Crystal & Symmetry & Case & Method & Remark & Result & expt. \\
\hline
ScLuAlInO6 & R3, #146 & - & SevenNet-0 (machine-learned potential) & - & G_H 63.64 GPa; aggregate Young's modulus Y (VRH) 164.4 GPa; second-order elastic constant C11 271.8 GPa; second-order elastic constant C12 104.0 GPa; second-order elastic constant C13 64.21 GPa; second-order elastic constant C33 198.2 GPa & - \\
CoPtNi2Si4 & P21/m & - & SevenNet-0 (machine-learned potential) & - & G_H 46.50 GPa; aggregate Young's modulus Y (VRH) 127.9 GPa; Poisson's ratio (Voigt–Reuss–Hill average) 0.375; longitudinal sound velocity v_l (polycrystalline) 5.455 km/s; polycrystalline transverse sound velocity 2.438 km/s; Debye temperature (elastic) 349.7 K & - \\
ordered Sc2RuIn0.5Al0.5 & Pmmm, #47 & - & PET-OMat-S (machine-learned potential) & - & G_H 51.66 GPa; aggregate Young's modulus Y (VRH) 131.7 GPa & - \\
sodium chloride & P63/mmc, #194 & - & PBEsol & - & G_H 5.79 GPa; aggregate Young's modulus Y (VRH) 15.86 GPa & NaCl (Fm-3m): shear modulus = 14.7 GPa, Young's modulus = 41.07 GPa \\
Ba2HfZrN4 & P4mm & - & MACE-MPA-0 (machine-learned potential) & - & G_H 37.32 GPa; aggregate Young's modulus Y (VRH) 100.3 GPa; second-order elastic constant C11 145.8 GPa; second-order elastic constant C12 120.6 GPa; second-order elastic constant C13 74.65 GPa; second-order elastic constant C33 143.1 GPa & - \\
TiV & Pmmn, #59 & - & PET-MAD-S 1.6 (machine-learned potential) & - & G_H 43.04 GPa; aggregate Young's modulus Y (VRH) 114.8 GPa; Poisson's ratio (Voigt–Reuss–Hill average) 0.334; longitudinal sound velocity v_l (polycrystalline) 5.639 km/s; polycrystalline transverse sound velocity 2.816 km/s; Debye temperature (elastic) 380.4 K & TiV (alloy, Im-3m): Debye temperature = 262 K (calorimetric, low-temperature specific heat) \\
YSc2GaN4 & C2/m, #12 & - & PET-MAD-S 1.6 (machine-learned potential) & - & G_H 113.3 GPa; aggregate Young's modulus Y (VRH) 282.5 GPa & - \\
MgScGaO4 & Imma, #74 & - & PBEsol & - & G_H 71.41 GPa; aggregate Young's modulus Y (VRH) 186.7 GPa; Poisson's ratio (Voigt–Reuss–Hill average) 0.308; longitudinal sound velocity v_l (polycrystalline) 7.723 km/s; polycrystalline transverse sound velocity 4.072 km/s & - \\
B1 aluminum nitride & - & - & r2SCAN & - & G_H 243.5 GPa; aggregate Young's modulus Y (VRH) 565.6 GPa; second-order elastic constant C11 476.5 GPa; second-order elastic constant C12 179.3 GPa; second-order elastic constant C44 339.0 GPa & AlN (P63mc): shear modulus = 137 GPa (ceramic, 298 K, hot-pressed), Young's modulus = 310 GPa (ceramic, 99.8% pure) \\
TiSiN2O & Cc, #9 & - & SevenNet-0 (machine-learned potential) & - & G_H 40.23 GPa; aggregate Young's modulus Y (VRH) 107.5 GPa; Poisson's ratio (Voigt–Reuss–Hill average) 0.336; longitudinal sound velocity v_l (polycrystalline) 7.702 km/s; polycrystalline transverse sound velocity 3.826 km/s; Debye temperature (elastic) 524.3 K & - \\
magnesium & R-3m, #166 & - & MEAM (force field) & - & G_H 18.75 GPa; aggregate Young's modulus Y (VRH) 48.11 GPa; second-order elastic constant C11 63.50 GPa; second-order elastic constant C12 26.11 GPa; second-order elastic constant C13 20.85 GPa; second-order elastic constant C33 69.87 GPa & Mg (P63/mmc): shear modulus = 16.5 GPa (cast), Young's modulus = 44.8 GPa (cast) \\
SrHfS3 & Pm-3m & - & MACE-MPA-0 (machine-learned potential) & - & G_H 37.54 GPa; aggregate Young's modulus Y (VRH) 96.37 GPa; second-order elastic constant C11 146.4 GPa; second-order elastic constant C12 38.04 GPa; second-order elastic constant C44 29.26 GPa; Poisson's ratio (Voigt–Reuss–Hill average) 0.283 & - \\
In6P3As2Sb & P-4m2, #115 & - & PBEsol & doubtful & G_H 24.97 GPa; aggregate Young's modulus Y (VRH) 65.51 GPa; second-order elastic constant C11 91.18 GPa; second-order elastic constant C12 37.42 GPa; second-order elastic constant C13 45.60 GPa; second-order elastic constant C33 81.82 GPa & - \\
In2Ga3AlSb6 & P3m1, #156 & - & PBE+D3(BJ) & doubtful & G_H 20.95 GPa; aggregate Young's modulus Y (VRH) 54.70 GPa; second-order elastic constant C11 74.37 GPa; second-order elastic constant C12 40.11 GPa; second-order elastic constant C13 24.99 GPa; second-order elastic constant C33 93.36 GPa & - \\
Rh2PtNi & P3m1 & - & PET-OMat-S (machine-learned potential) & - & G_H 82.66 GPa; aggregate Young's modulus Y (VRH) 221.1 GPa; second-order elastic constant C11 374.9 GPa; second-order elastic constant C12 160.7 GPa; second-order elastic constant C13 153.8 GPa; second-order elastic constant C33 354.9 GPa & - \\
ordered Mg0.6Zn0.4O & Immm, #71 & - & MACE-MPA-0 (machine-learned potential) & - & G_H 84.32 GPa; aggregate Young's modulus Y (VRH) 215.0 GPa & - \\
Hf4Ti2C3N3 & Pm & - & PET-OMAD-S (machine-learned potential) & - & G_H 169.9 GPa; aggregate Young's modulus Y (VRH) 412.5 GPa; Poisson's ratio (Voigt–Reuss–Hill average) 0.214; longitudinal sound velocity v_l (polycrystalline) 6.505 km/s; polycrystalline transverse sound velocity 3.923 km/s; Debye temperature (elastic) 578.4 K & - \\
InCuGa2O4 & P-6m2, #187 & - & MACE-MPA-0+D3(BJ) (machine-learned potential) & - & G_H 61.68 GPa; aggregate Young's modulus Y (VRH) 161.9 GPa; second-order elastic constant C11 242.5 GPa; second-order elastic constant C12 97.58 GPa; second-order elastic constant C13 66.44 GPa; second-order elastic constant C33 357.1 GPa & - \\
In2GaSb3 & P3m1, #156 & - & r2SCAN & - & G_H 24.40 GPa; aggregate Young's modulus Y (VRH) 62.21 GPa; second-order elastic constant C11 81.60 GPa; second-order elastic constant C12 29.91 GPa; second-order elastic constant C13 25.56 GPa; second-order elastic constant C33 88.93 GPa & - \\
LuInN2 & P4/mmm, #123 & - & PET-OMAD-S (machine-learned potential) & - & G_H 119.8 GPa; aggregate Young's modulus Y (VRH) 276.6 GPa; second-order elastic constant C11 323.8 GPa; second-order elastic constant C12 16.91 GPa; second-order elastic constant C13 64.15 GPa; second-order elastic constant C33 262.4 GPa & - \\
wurtzite boron phosphide & - & - & CHGNet 0.3.0 (machine-learned potential) & - & G_H 27.29 GPa; aggregate Young's modulus Y (VRH) 77.25 GPa; second-order elastic constant C11 196.5 GPa; second-order elastic constant C12 120.8 GPa; second-order elastic constant C13 133.1 GPa; second-order elastic constant C33 198.6 GPa & BP (F-43m): shear modulus = 136 GPa, Young's modulus = 324 GPa \\
B3 silver bromide & - & - & PBEsol & - & G_H 3.96 GPa; aggregate Young's modulus Y (VRH) 11.46 GPa; E − E_rocksalt 6.23 meV per atom; Poisson's ratio (Voigt–Reuss–Hill average) 0.448; longitudinal sound velocity v_l (polycrystalline) 2.789 km/s; polycrystalline transverse sound velocity 0.856 km/s & AgBr (Fm-3m): shear modulus = 8.7 GPa (treated as isotropic solid), Young's modulus = 25.3 GPa, Poisson's ratio = 0.401 (treated as isotropic solid), longitudinal speed of sound = 2.9 km/s \\
ZrAl2 & Fd-3m & - & PET-MAD-S 1.6 (machine-learned potential) & - & G_H 99.18 GPa; aggregate Young's modulus Y (VRH) 229.2 GPa; second-order elastic constant C11 256.9 GPa; second-order elastic constant C12 37.89 GPa; second-order elastic constant C44 92.84 GPa; Poisson's ratio (Voigt–Reuss–Hill average) 0.155 & - \\
ordered ZnS0.25Se0.25Te0.5 & Amm2, #38 & - & PET-MAD-S 1.6+D3(BJ) (machine-learned potential) & - & G_H 26.77 GPa; aggregate Young's modulus Y (VRH) 69.54 GPa & - \\
ordered AlAs0.25Sb0.75 & I-42m, #121 & - & PET-OMAD-S (machine-learned potential) & - & G_H 30.65 GPa; aggregate Young's modulus Y (VRH) 77.43 GPa; second-order elastic constant C11 83.09 GPa; second-order elastic constant C12 40.52 GPa; second-order elastic constant C13 40.54 GPa; second-order elastic constant C33 81.18 GPa & - \\
IrCo2Ni & P4/mmm, #123 & - & PET-OMat-S (machine-learned potential) & not the ground state & G_H 112.5 GPa; aggregate Young's modulus Y (VRH) 271.7 GPa; second-order elastic constant C11 343.0 GPa; second-order elastic constant C12 35.28 GPa; second-order elastic constant C13 108.8 GPa; second-order elastic constant C33 208.9 GPa & - \\
nickel & Fm-3m, #225 & - & MEAM (force field) & - & G_H 85.06 GPa; aggregate Young's modulus Y (VRH) 221.5 GPa; second-order elastic constant C11 262.2 GPa; second-order elastic constant C12 148.2 GPa; second-order elastic constant C44 111.3 GPa; Poisson's ratio (Voigt–Reuss–Hill average) 0.302 & shear modulus = 76 GPa (electroformed), Young's modulus = 199.5 GPa (293 K, unmagnetised, soft), C11 = 246.5 GPa (single crystal, 293 K, adiabatic), C12 = 154.9 GPa (fcc, 298 K), C44 = 124.7 GPa (fcc), Poisson's ratio = 0.31 (293 K) \\
ordered HgSe0.75Te0.25 & P3m1, #156 & - & r2SCAN & - & G_H 12.81 GPa; aggregate Young's modulus Y (VRH) 35.20 GPa; second-order elastic constant C11 64.25 GPa; second-order elastic constant C12 41.38 GPa; second-order elastic constant C13 32.56 GPa; second-order elastic constant C33 77.39 GPa & - \\
CdHgSe2 & P-4m2 & on the lattice of CdHgS2 & Stillinger-Weber (force field) & - & G_H 26.36 GPa; aggregate Young's modulus Y (VRH) 70.48 GPa; second-order elastic constant C11 109.9 GPa; second-order elastic constant C12 47.67 GPa; second-order elastic constant C13 58.29 GPa; second-order elastic constant C33 99.95 GPa & - \\
titanium dioxide-B & - & - & r2SCAN & - & G_H 67.58 GPa; aggregate Young's modulus Y (VRH) 182.2 GPa; Poisson's ratio (Voigt–Reuss–Hill average) 0.348; longitudinal sound velocity v_l (polycrystalline) 8.833 km/s; polycrystalline transverse sound velocity 4.264 km/s & TiO2 (phase not stated): Young's modulus = 283 GPa (298 K, isotropic average from single-crystal elastic constants), longitudinal speed of sound = 9.15 km/s (298 K); TiO2 (rutile, P42/mnm): shear modulus = 115 GPa (isotropic average), Poisson's ratio = 0.27 (isotropic average), transverse speed of sound = 5.04 km/s (isotropic polycrystalline average) \\
ordered Ga0.5Al0.5P0.25Sb0.75 & P-4m2, #115 & - & MACE-MPA-0 (machine-learned potential) & - & G_H 28.31 GPa; aggregate Young's modulus Y (VRH) 73.09 GPa; second-order elastic constant C11 97.55 GPa; second-order elastic constant C12 25.37 GPa; second-order elastic constant C13 47.83 GPa; second-order elastic constant C33 88.00 GPa & - \\
double perovskite Ba2YBiO6 & - & - & PBEsol & - & G_H 72.57 GPa; aggregate Young's modulus Y (VRH) 182.9 GPa; second-order elastic constant C11 255.5 GPa; second-order elastic constant C12 62.61 GPa; second-order elastic constant C44 59.91 GPa & - \\